First-principles data

PBEsol predicts that CoNi4Cu3 (P3m1) (on the lattice of CoAg4Cu3) has an average nearest-neighbor distance of 2.450 Å and a mean Ni-site bond distance (CN = 12) of 2.589 Å. Experiment gives MoF6 (Pnma) at ambient pressure a volume of 14.21 Å³/atom (diffraction). vdW-DF gives MoF6 (Im-3m) (at 6 GPa) a volume per atom of 15.2 Å3/atom. PET-OMAD-S (machine-learned potential) predicts that the scandium hafnium nitride Sc₅HfN₆ (C2/m) (-1% uniaxial strain along [100]) has a volume per atom of 11.1 Å3/atom. HSE06 gives TiNbC (P3m1) (P3m1 order with 50% unlike pairs) a density of states within about 0.4 eV of the Fermi energy of 0.642 states/eV per atom. PBEsol gives the Cr-Ga compound Cr₇Ga₃ (C2/m) (remark: doubtful) a lattice parameter along the a axis of 12.81 Å, a lattice constant b of 4.009 Å, a lattice parameter c of 5.056 Å, a volumetric mass density of 7.638 g/cm^3, an average nearest-neighbor distance of 2.436 Å and a conventional unit cell angle β of 106.3 degrees. HSE06 gives ordered Ge₁.₅Si₀.₅C (Cm) (at 5 GPa) a calculated bandgap of 0.00 eV. HSE06 gives Ca1 Cd1 H1 P1 (P6₃mc) a calculated minimum direct band gap of 2.326 eV. PBEsol gives SrCrO2 (P4/mmm) (+2% biaxial strain in the (100) plane, other dimensions held) a total magnetic moment per atom of 0.00 μB per atom.